Computed values

MnSnO₄ (space group Cmmm, No. 65); PBE+U; V/N 11 Å³ per atom
AlTaO₄ (space group I-4m2, No. 119); PBE0@PBE; computed energy band gap 4.8 eV
AgPd₆AuSn₄ (space group C2/m, No. 12), +1% biaxial strain in the (001) plane; PBEsol; distance from silver to the furthest atom in its first coordination sphere 3.119 Å; lattice strain Δd/d0 of the (001) planes -1.526 %
Ag₂S (space group Cmcm, No. 63), -0.5% biaxial strain in the (001) plane; r2SCAN; strain energy Es 0.346 meV per atom; ⟨σ∥⟩ (tension positive) -0.522 GPa
Mn₂Co₄SnSb (space group R-3m, No. 166); LDA (VWN); total magnetic moment per atom 1.3 Bohr magnetons per atom; vs experiment: Co2MnSn0.5Sb0.5 (alloy, Fm-3m): saturation moment per atom 1.315 μB (5 K, SQUID)
ordered Sn₀.₅Ge₀.₂₅Si₀.₂₅O₂ (space group Pmmm, No. 47), -1% biaxial strain in the (100) plane; PBE; effective mass of electrons 0.20 m0
TaP (space group P-6m2); PBE; average DOS within approximately ±0.2 eV of the Fermi level 0.152 states/eV per atom; mean carrier speed at the Fermi energy 4.093 10⁵ m/s
Ga₂B₃P₅ (space group Imm2, No. 44), -1.2% uniaxial strain along [001]; PBE (remark: doubtful); hole eff. mass (directional harmonic avg.) 0.278 m0
EuTlHfF₇ (space group Cmcm, No. 63); PBE+U; length of lattice vector a 7.300 Å; cell parameter along the b axis 11.51 Å; c-axis lattice parameter 8.881 Å
CaCuGaP₂ (space group I-4m2, No. 119); PBEsol; V/N 18 Å³ per atom
B₂NP (space group P3m1, No. 156); TPSS; hole eff. mass (directional harmonic avg.) 0.342 m0
ordered HfNI₀.₅Br₀.₅, atomically thin sheet; PBE (remark: doubtful); ionization energy 5.4 eV
half-Heusler IrMnSb (space group F-43m, No. 216); PBEsol; total magnetic moment per atom 1.0 Bohr magnetons per atom; vs experiment: saturation moment per atom 1.27 μB (C1_b half-Heusler)
Li2PbSb2O7 (space group I4/mmm); MACE-MPA-0 (machine-learned potential); polycrystalline shear modulus in the Voigt-Reuss-Hill approximation 68.53 GPa; Hill-averaged Young's modulus 169.8 GPa; second-order elastic constant C11 241.4 GPa; second-order elastic constant C12 82.35 GPa; second-order elastic constant C13 69.62 GPa; second-order elastic constant C33 117.5 GPa
ordered Sn₀.₅Ge₀.₅Se (space group R-3m, No. 166), +1% biaxial strain in the (0001) plane, other dimensions held; PBEsol; strain energy Es 1.769 meV per atom; ⟨σ∥⟩ (tension positive) 1.315 GPa
ordered CsSn₀.₅Ge₀.₅Br₁.₅Cl₁.₅ (space group Pmmm, No. 47), -3% biaxial strain in the (001) plane; PET-OMAD-S+D3(BJ) (machine-learned potential); strain energy Es 13.62 meV per atom; ⟨σ∥⟩ (tension positive) -2.471 GPa
CuBiSCl₂ (space group Cmcm, No. 63); r²SCAN+D3(BJ); effective mass of electrons 0.46 m0
BaScBO3F2 (space group P-62c); SevenNet-0 (machine-learned potential); V/N 14 Å³ per atom
InNa7O4 (space group P2/m); MACE-MPA-0 (machine-learned potential) (remark: doubtful: it relaxed to a cell whose proportions differ from the given one's by over 8%); minimum optical phonon frequency ω_min at the Γ point (imaginary modes negative) -115.3 cm^-1
wurtzite LiBr; r²SCAN+D3(BJ); computed smallest direct gap 5.719 eV; vs experiment: LiBr (Fm-3m): band gap 7.6 eV
ordered RbTa₀.₅Nb₀.₅O₃ (space group P4/mmm, No. 123), on the lattice of K2TaNbO6; PBE0@PBE; computed smallest direct gap 4.591 eV
ordered In₀.₄Ga₀.₄Al₀.₂Sb (space group Imm2, No. 44); PBE (remark: doubtful); polycrystalline shear modulus in the Voigt-Reuss-Hill approximation 23.52 GPa; Hill-averaged Young's modulus 59.44 GPa; polycrystalline Poisson's ratio ν (Hill average) 0.264; Vickers hardness (empirical model) 3.552 GPa; longitudinal acoustic velocity (polycrystalline average) 3.779 km/s; transverse elastic wave velocity in the polycrystal 2.142 km/s
C15 MgCu₂, at 10 GPa; EAM (force field); V/N 14 Å³ per atom; vs experiment: MgCu2 (Fd-3m) at ambient pressure: volume 14.42 Å³/atom (diffraction)
SnSe, atomically thin sheet; SCAN; electron affinity (EA) 3.3 eV